Compound & Symmetry & Method & Formation energy from the elements [eV per atom] & expt. \\
\hline
V3(P2S6)2 & C2 & r2SCAN+rVV10 & -0.66 & - \\
BaSi₂ & P6/mmm & DFT-r2SCAN & -0.39 & BaSi2 (Pnma): formation enthalpy -140 kJ/mol, or -0.484 eV/atom (powder, Knudsen effusion vapour pressures) \\
Fe₁₃Pt₃ & Amm2 & DFT-r2SCAN & -0.14 & - \\
MnPd2Cu & P4/mmm & DFT-r2SCAN & -0.36 & - \\
PdGaSn & Pnma & DFT-r2SCAN & -0.33 & - \\
La₃YCu₂O₈ & P4mm & r2SCAN+U & -2.96 & - \\
HfWZn4 & F-43m & DFT-r2SCAN & -0.12 & - \\
Zr₃Cu & Imm2 & DFT-r2SCAN & -0.03 & - \\
La₁₂Co₂Ir₅ & C2/m & DFT-r2SCAN & -0.49 & - \\
LaAg₂Zn & C2/c & DFT-r2SCAN & -0.27 & - \\
HfZr2Ni4Ge4 & Immm & DFT-r2SCAN & -0.72 & - \\
Ag₅VS₄Br₂ & Amm2 & DFT-r2SCAN & -0.47 & - \\
Sc₂Al & P6₃/mmc & DFT-r2SCAN & -0.38 & - \\
C₈H₆Br₃NO & Pca2₁ & r2SCAN+rVV10 & -0.07 & - \\
NiRu₄Ir₄ & I4/mmm & DFT-r2SCAN & 0.00 & - \\
C₇H₁₁NNiO₈ & P-1 & r2SCAN+U+rVV10 & -0.77 & - \\
K3La3UTe8 & R-3m & r2SCAN+rVV10 & -1.56 & - \\
YbMnF₅ & C2/c & r2SCAN+U & -3.59 & - \\
C₃H₄KN₃OS₃ & P-1 & r2SCAN+rVV10 & -0.40 & - \\
PaP2O7 & P212121 & DFT-r2SCAN & -2.86 & - \\
InAsO₃ & Pnma & DFT-r2SCAN & -1.51 & - \\
Cs₃Cd₂Br₇ & I4/mmm & r2SCAN+rVV10 & -1.58 & - \\
Rb₃TaO₄ & Pnma & DFT-r2SCAN & -2.42 & - \\
Y₂Au₄ZnSi₃ & P-4m2 & DFT-r2SCAN & -0.62 & - \\
KRh(SeO₄)₂ & R-3 & DFT-r2SCAN & -0.96 & - \\
Fr2UO2S2 & C2/m & r2SCAN+rVV10 & -2.28 & - \\
La₂Pd₄AlSn₃ & P-4m2 & DFT-r2SCAN & -0.88 & - \\
Sr3IrSb3 & C2/m & r2SCAN+rVV10 & -0.92 & - \\
C₆H₁₆N₆O₁₀Zn & C2/c & r2SCAN+rVV10 & -0.81 & - \\
Cs₂ReI₂Br₄ & I4/mmm & r2SCAN+rVV10 & -1.14 & - \\
Y₄Ge₃ & I-43d & DFT-r2SCAN & -1.01 & - \\
MgRhZn2 & P4/mmm & DFT-r2SCAN & -0.36 & - \\